Calculated properties

| Formula | Symmetry | Case | Functional | Result | experiment |
|---|---|---|---|---|---|
| Pt2Si3 | P6_3/mmc, #194 | +1.6% biaxial strain in the (0001) plane | DFT-PBE | lattice constant a 4.002 Å; lattice constant c 11.99 Å; density 9.477 g/cm³; mean distance to the nearest neighbour 2.487 Å; shortest distance from Si to its first shell of neighbours 2.438 Å; longest distance from Si to its first shell of neighbours 2.682 Å | Pt2Si3 (P63/mmc): a = 3.841, c = 11.924 Å (film, X-ray diffraction) |
| CaTiO3 | R3m | - | BLYP | calculated smallest direct gap 3.195 eV | CaTiO3 (orthorhombic perovskite, Pnma): smallest direct gap = 3.5 eV (Gamma-Gamma, approximate) |